Simulation summary

According to DFT-HSE06, TaCa5Sb3O15 (P3m1) has a calculated band gap of 3.18 eV. At the DFT-PBEsol level, Ga2GeO (I-42d) shows a volume of 17.0 Å³ per atom. At the DFT-PBEsol level, SnCdF6 (R-3) (remark: doubtful) shows a volume of 15.2 Å³ per atom. When it is measured, the volume is 15.06 Å³/atom (diffraction). At the HSE06+D3 level, W2SSe2Te (P3m1) (+1.6% equibiaxial strain in (0001)) shows a volume of 21.2 Å³ per atom. According to DFT (LDA), GaPt4Fe3 (Pmmm) has a calculated band gap of 0.00 eV. According to DFT (LDA), AlHf4C3 (P63/mmc) has a density of states within about 0.4 eV of the Fermi level of 0.230 states/eV per atom. At the CHGNet 0.3.0 (machine-learned potential) level, N-diniobium pentoxide (+2% equibiaxial strain in (001)) shows an energy relative to the unstrained cell of 11.18 meV/atom and a mean in-plane stress, positive in tension of 5.882 GPa. According to RS-DDH, Al4InAsPSb3 (P1) (P1 ordered phase, 60% dissimilar pairs) has a calculated band gap of 1.19 eV. At the SCAN level, wurtzite beryllium selenide (P63mc) shows a mean electron effective mass of 0.39 electron masses. According to HSE06+D3(BJ), C4H8I4Sn (P-421c) (under 6 GPa) has a calculated smallest direct gap of 3.842 eV. At the PET-OMat-S (machine-learned potential) level, Mg4As2N (I4/mmm) shows a shear modulus (Hill average) of 21.58 GPa, a Young's modulus (Hill average) of 58.78 GPa, an elastic constant C11 of 117.8 GPa, an elastic constant C12 of 42.32 GPa, an elastic constant C13 of 47.41 GPa and an elastic constant C33 of 131.4 GPa. At the PBE0-1/3 level, murdochite-type MnMg6O8 (ε_[001] = -1%, uniaxial) shows a calculated band gap of 5.81 eV. At the DFT-HSE06 level, Zn2SbTi3O8 (R-3m) shows a volume of 11.5 Å³ per atom. At the DFT-PBEsol level, VCo3 (P63/mmc) (-3% biaxial strain in the (10-10) plane, other dimensions held) shows a calculated band gap of 0.00 eV. According to BEEF-vdW, Ni4HfMg (F-43m) has a Poisson's ratio (Hill average) of 0.298, a longitudinal speed of sound in a polycrystal of 5.211 km/s, a transverse speed of sound in a polycrystal of 2.796 km/s and an elastic Debye temperature of 390.3 K. At the DFT-r2SCAN level, SnInRhCa (Cmc21) (under 2 GPa) shows a bulk modulus of 86 GPa. According to DFT-r2SCAN, Pt2TiTa (P4/mmm) has a volume of 16.3 Å³ per atom. According to LDA (VWN), InNiY (C2/m) has a density of states within about 0.2 eV of the Fermi level of 0.646 states/eV per atom. According to r²SCAN+D3(BJ), C10H4Sb2S2 (P21/c) has a volume of 13.7 Å³ per atom. According to vdW-DF-cx, Ta2Ni12Si7 (P-3) has a density of states within about 0.4 eV of the Fermi level of 0.580 states/eV per atom. According to DFT-r2SCAN, Ga4In3Sb4As3 (R3m) (+3.6% equibiaxial strain in (0001), other strain components zero) has an energy relative to the unstrained cell of 26.72 meV/atom and a mean in-plane stress, positive in tension of 3.799 GPa. According to DFT-HSE06, baddeleyite-type TaNO (under 5 GPa) has a longest distance from Ta to its first shell of neighbours of 2.141 Å and a change in volume of -1.599 %. At the rev-vdW-DF2 level, ScHSSe (Cmc21) shows a mean electron effective mass of 0.91 electron masses. At the HSE06+D3 level, Ne (P63/mmc) (remark: doubtful: two programs disagree under rVV10) shows a hole mass (harmonic mean over directions) of 6.324 m_e.